DFT results

Crystal; Space group; Case; measured; Functional; Enthalpy of formation [eV per atom]
BeAl₂O₄; Imma; -; BeAl2O4 (chrysoberyl, Pnma): formation enthalpy -2300.8 kJ/mol (298.15 K); DFT-r2SCAN; -3.1
LiIr₂Pt₂; P-3m1; -; -; DFT (LDA); -0.2
BeSe; R3m; -; -; DFT-r2SCAN; -0.9
ScNb2C2; R-3m; -; -; DFT-r2SCAN; -0.7
MnGaAl₃; Imma; -; -; DFT-r2SCAN; -0.1
CeNiGa; P-62m; -; -; DFT-r2SCAN; -0.6
Ti₂₅W₅N₂₉; P4/m; -; -; DFT-r2SCAN; -1.7
Ag₂CoGeO₄; Pc; -; -; r²SCAN+U; -1.1
MgZnTeSe; P3m1; -; -; DFT-HSE06; -1.0
Ta₂Nb₂WRe₃; Pn-3m; -; -; DFT-r2SCAN; -0.4
Mg₂CrO₅; C2/m; -; -; DFT-r2SCAN; -2.4
Ba₇MgIr₈F₄₈; P1; -; -; DFT-r2SCAN; -2.7
K2Pb2O3; I213; -; -; DFT-HSE06; -1.2
Ir₅Cd₂GaB₂; P4/mbm; -; -; DFT-r2SCAN; -0.3
InSb₃Te₆; P2₁/m; -; -; HSE06+D3; -0.1
Cs3TaTe4; Pnma; -; -; r²SCAN+rVV10; -1.0
MgWN₂; P6₃/mmc; -; -; DFT-r2SCAN; -1.1
MoO₃-II; P2₁/m; -; MoO3 (Pnma): formation enthalpy -745.3 kJ/mol (298 K, Kubaschewski thermochemical tables); optB86b-vdW; -2.0
MgCoIr; Cmcm; -; -; DFT-r2SCAN; -0.2
Tl(IO₃)(SeO₄); P-1; -; -; r²SCAN+rVV10; -0.6
CaMgAuI₅; C2/m; -; -; r²SCANh; -1.2
MgNiIr; Cmcm; -; -; DFT-r2SCAN; -0.3
Na₂HgGeO₄; C2/c; -; -; DFT-r2SCAN; -1.5
UNi2P2; I4/mmm; no spin; -; DFT-r2SCAN; -0.8
9R-SiC; -; -; SiC (β, cubic, F-43m): formation enthalpy -65.3 kJ/mol (298 K); DFT-HSE06; -0.3
YSF; P6₃/mmc; -; -; r²SCAN+rVV10; -3.3
Hf₃Pb₂C₂; P-6m2; -; -; DFT-r2SCAN; -0.7
Sr2CaONF; Pnma; -; -; DFT-HSE06; -2.2
Zn₃BeSe₄; I-42m; -; -; r²SCAN+rVV10; -0.8
TaNbAuN; Cmcm; -; -; DFT-r2SCAN; -0.7
LuCuI₄; Pc; -; -; DFT-HSE06; -1.1
CdZn₃S₄; Pmn2₁; -; -; r²SCAN+rVV10; -0.9